Simulation summary

Calculations on InSbSe in Pm with Boltzmann equation in r2SCAN+rVV10 yield a fraction of the phonon thermal conductivity carried by interband tunneling at room temperature (r2SCAN BTE) of 0.87 %, a ratio of maximum to minimum directional lattice thermal conductivity at room temperature from the Boltzmann transport equation with the r2SCAN functional of 8.04, a smallest principal value of the lattice thermal conductivity tensor at room temperature from r²SCAN with van der Waals interactions of 0.874 W m-1 K-1, a mode-averaged phonon linewidth normalized by frequency at room temperature in r2SCAN with van der Waals corrections of 0.9 % and an orientation-averaged phonon thermal conductivity at room temperature from r²SCAN Boltzmann transport calculations of 3.30 W m-1 K-1.

Calculations on La3RhSn in #62 with r2SCAN meta-GGA yield a ΔHf of -0.8 eV atom⁻¹.

Calculations on Sr2ZnS3 in #62 with perturbation theory (r2SCAN) yield an ε∞ used in AMSET of 4.9.

Calculations on Pd13Ge2 in C2/m with r2SCAN meta-GGA yield a calculated electronic band gap of 0.0 eV.

With HSE06 hybrid DFT, we obtain for Ca2LaTaO6 in #7 a calculated electronic band gap of 5.8 eV.

Calculations on ZnBeTe2 in P-4m2 with HSE06 hybrid DFT yield a ΔHf of -0.5 eV atom⁻¹.

Calculations on Ga4SnSb2Te in #82 (temperature: 300) with r2SCAN+rVV10 yield a κph ∥ c (300 K, BTE, r2SCAN) of 12.40 W m-1 K-1.

With r2SCAN+rVV10, we obtain for Li2BeI4 in #121 a magnetic moment per atom of 0.0 μ_B/atom.

With r2SCAN meta-GGA, we obtain for BiScO4 in #109 (remark: without LO-TO splitting) a highest Γ-point phonon frequency of 685 1/cm.

Calculations on CrB-type ZrPd (compare: elements) with DFT (PBEsol) yield a PBEsol equilibrium volume of 18.50 Å³/atom and a PBEsol formation energy of -0.671 eV atom⁻¹. As measured, ZrPd (Cm) has a formation enthalpy of -122.6 kJ/mol, or -0.6353 eV/atom (high-temperature mixing calorimetry at 1400 K).

With Boltzmann equation in r2SCAN+U, with Cu's mass set to 16, we obtain for delafossite CuFeO2 in R-3m (temperature: 300, mass of: Cu, mass: 16.0) (remark: without scattering by spins) a Tr(κph)/3 at room temperature from the phonon Boltzmann equation at the r2SCAN+U level, with one atomic species assigned a different mass of 24.15 W m-1 K-1, a lattice thermal conductivity along the most conductive direction at room temperature from the Boltzmann transport equation (r2SCAN+U, atomic mass of one element changed) of 28.84 W m-1 K-1, a r2SCAN+U BTE phonon thermal conductivity κph in the direction of poorest heat conduction at room temperature, with one element's atomic mass changed of 21.81 W m-1 K-1, a ratio of highest to lowest directional lattice thermal conductivity at room temperature from the Boltzmann transport equation with r2SCAN+U and a modified atomic mass for one element of 1.32, a r2SCAN+U BTE mean phonon thermal conductivity κph at room temperature with no isotope disorder and the mass of one element substituted of 24.29 W m-1 K-1 and an a-axis phonon thermal conductivity κph at room temperature (Boltzmann transport, r2SCAN with Hubbard U, one element's mass artificially changed) of 21.81 W m-1 K-1.

Calculations on Tl2HfTe3 in #11 (temperature: 600, bands: hse06, carriers: holes, doping: 19) with strained cells' stresses (r2SCAN+rVV10) yield an AMSET input longitudinal modulus of 53 GPa.

Calculations on BaMg11Au in #12 with r2SCAN meta-GGA yield a second-highest principal plasma energy divided by the highest of 0.83, a total solar absorptance of a smooth, flat surface of 21 %, a light transmittance τv of a layer of thickness 10 nm under daylight illumination of 25 %, a plasmonic figure of merit −ε′/ε″ at 633 nm of 1.32, a reflectance R at λ = 633 nm of 79 % and a ΔR between polarizations at 633 nm of 2 points.

With linear response in r2SCAN, we obtain for Zr6C5 in #12 an EPC constant λ calculated with r2SCAN of 0.27.

With r2SCAN meta-GGA, we obtain for ScB3O6 in #72 (temperature: 300) a κph ∥ c (300 K, BTE, r2SCAN) of 9.85 W m-1 K-1.

Calculations on Sc3TaN4 in #194 (spin-orbit: if heavy) with the bands' velocities (r2SCAN, with PBEsol's spin-orbit correction) yield an unscreened plasma frequency (r2SCAN, spin-orbit corrected where applicable) of 1.81 eV.

Calculations on ScAlN2 in #26 with HSE06 hybrid DFT yield a calculated electronic band gap of 4.2 eV.

Calculations on Ag2CuSbTe4 in #121 with r2SCAN meta-GGA yield a magnetic moment per atom of 0.0 μ_B/atom.

With r2SCAN+U, we obtain for V5O6(BO3) in #36 a density of 3.50 g/cm3 and an energy relative to the most stable decomposition products of 83 meV atom⁻¹.

Calculations on Fe2WO6 in #60 (element: Fe) with PBEsol+U+V yield an average Hubbard interaction ⟨U⟩ by the linear-response (LR) method of 6.46 eV, a metal–ligand Hubbard ⟨V⟩ (LR) of 1.24 eV and a d-state share of the valence band edge calculated with PBEsol+U+V of 10 %.

With HSE06 hybrid DFT, we obtain for SnO(SO4) in #62 a calculated electronic band gap of 4.4 eV.

Calculations on the Ca3PdSi3 (0 0 1) surface in #12 with r2SCAN meta-GGA yield a γ_surf of 0.8 J/m2.

With r2SCAN+U, we obtain for spinel MgCo2O4 a ΔHf of -1.8 eV atom⁻¹.

With r2SCAN, with independent particles, we obtain for Fe2Co2Ge in #166 a film k at 365 nm of 2.74 and a film n at 365 nm of 2.42.

Calculations on GdCrO3 in #62 with r2SCAN meta-GGA yield a V/N of 11 Å³/atom. As measured, GdCrO3 (Pnma) has a volume of 11.13 Å³/atom (diffraction).

With HSE06 hybrid DFT, we obtain for TmAl3C3 in #194 (remark: 4f moments left out) a magnetic moment per atom of 0.0 μ_B/atom.

With r2SCAN+rVV10, we obtain for Er2CS in #166 a density of 8.72 g/cm3 and an electronic density of states at the Fermi level N(EF) of 0.018 per eV per atom.

Calculations on InGa2AlO6 in #2 (temperature: 300) with Boltzmann equation in r2SCAN yield an orientation-averaged phonon thermal conductivity at room temperature from r²SCAN Boltzmann transport calculations of 12.71 W m-1 K-1, a lattice thermal conductivity along the least conductive direction at room temperature (r2SCAN) of 10.24 W m-1 K-1, a lattice thermal conductivity anisotropy κ_max/κ_min at room temperature (r2SCAN) of 1.58, a mean relative phonon linewidth at room temperature (r2SCAN) of 1.1 % and a fraction of the phonon thermal conductivity carried by interband tunneling at room temperature (r2SCAN BTE) of 3.00 %.

With r2SCAN meta-GGA, we obtain for TiMoN2 in #194 (temperature: 300) a relative weight of four-phonon processes in the scattering of heat-conducting phonons at room temperature (r2SCAN Boltzmann transport) of 11.0 % and a phonon mean free path at 50% cumulative lattice thermal conductivity at room temperature (BTE, r2SCAN) of 12.8 nm.

With r2SCAN meta-GGA, we obtain for the (01-12) surface of Au2Cd3In in P3m1 (remark: perhaps lowered by a distortion) a γ_surf of 0.5 J/m2.

With HSE06 with spin-orbit coupling where it matters, we obtain for Na2HgSnSe4 in #82 (carriers: electrons) an electron effective mass m* of 0.25 mₑ.

Calculations on BeCdSn2P4 in #82 with PBEsol, with HSE06's band energies yield an acoustic scattering fraction of the p-type resistivity ρac/ρ (nearest 5%) of 10 %, a hole transport lifetime τtr of 87 fs, a hole mobility μh along the tetragonal, trigonal or hexagonal c axis of 330 cm2/V·s, a μp along the axis of maximum hole mobility, from full matrix elements of 370 cm2/V·s, a thermopower magnitude at a hole density of 10¹⁸ cm⁻³ from the same model of 380 μV K⁻¹ and a valence-band DOS mass m*_DOS based on HSE06 band energies of 0.47 mₑ.